Calculated properties

Li2PdO2 (Immm), -2.25% uniaxial strain along [010], other dimensions held by PBE (remark: doubtful) => harmonic average of the effective mass of holes over crystal directions 1.507 m0
indium monophosphide, uniaxial strain ∥ [110]: +2.4% by PBEsol => m$_e$* 0.04 m0 [observed: unstrained InP (F-43m): electron mass = 0.077 m_e (conductivity)]
zinc-blende ZnS (F-43m), at 7.5 GPa by GW (G0W0@PBEsol) => computed minimum direct band gap 3.741 eV [observed: ZnS (zinc blende, F-43m) at ambient pressure: band gap = 3.7 eV]
wurtzite HgSe (P63mc) by PBEsol => lowest zone-center optical phonon frequency (negative if imaginary) 20.23 cm-1
hexagonal dilithium peroxide by PET-OMat-S (machine-learned potential) => volume 8 Å³/atom [observed: volume = 8.37 Å³/atom (diffraction)]
lanthanum oxide chloride (P4/nmm), under 1.5 GPa by PBEsol (remark: without LO-TO splitting) => highest Γ-point phonon frequency 466 cm-1
germanium by PBEsol => polycrystalline Poisson's ratio ν (Hill average) 0.213, aggregate compressional wave velocity V$_P$ 5.008 km/s, aggregate shear-wave velocity V$_S$ 3.026 km/s, θ$_D$ from the mean sound velocity 351.2 K [observed: Poisson's ratio = 0.207 (isotropic average of measured elastic constants), longitudinal speed of sound = 5400 m/s (low frequency), transverse speed of sound = 3.2 km/s (cubic), Debye temperature = 370 K (diamond structure, approximate value)]
beta-cristobalite silicon(IV) oxide (I$\bar{4}$2d), biaxially strained by -1% in the (001) plane by Vashishta (force field) => elastic strain energy 0.377 meV per atom, ⟨σ$_∥$⟩ (tension positive) -0.428 GPa
MgAl$_2$GeN$_4$ (I$\bar{4}$) by PET-OMAD-S (machine-learned potential) (remark: without LO-TO splitting) => highest Γ-point phonon frequency 704 cm-1
Zr$_2$CB (P$\bar{3}$m1) by PBEsol (remark: without LO-TO splitting) => highest Γ-point phonon frequency 540 cm-1
TiNi$_2$Sn (Fm$\bar{3}$m), under 6 GPa by PBEsol => volume 13 Å³/atom [observed: TiNi2Sn (Fm-3m) at ambient pressure: volume = 14.11 Å³/atom (diffraction)]
lithium zirconium nitride (P$\bar{3}$m1), biaxially strained by +0.8% in the (0001) plane by LDA => volume 10 Å³/atom
CaPbS$_2$ (P4/mmm) by WC (remark: doubtful: it includes the strain energy of another functional's geometry) => mixing energy relative to CaS and PbS in the Fm$\bar{3}$m structure 15.57 meV per atom
hcp titanium by vdW-DF2 => volume 18 Å³/atom [observed: volume = 17.66 Å³/atom (diffraction)]
perovskite KMgF3 (Pm-3m), at 3 GPa by r2SCAN (remark: doubtful) => harmonic average of the effective mass of holes over crystal directions 2.463 m0
copper, biaxially strained by -1.6% in the (001) plane by rVV10 => DOS within ~0.2 eV of E$_F$ 0.304 states/eV per atom, average electron speed at the Fermi level 10.93 10⁵ m/s, Drude plasma energy ħω_p averaged over directions 8.916 eV, ħω_p,ab 8.900 eV, intraband plasma frequency ω$_p$ (E ∥ c) 8.948 eV, ρ$_{0λ}$ averaged over transport directions 6.778 10⁻¹⁶ Ω m² [observed: unstrained Cu (Fm-3m): plasma energy = 8.9 eV, plasma energy = 8.8 eV (Drude fit to optical data), plasma energy = 8.7 eV (Drude fit with constant interband permittivity)]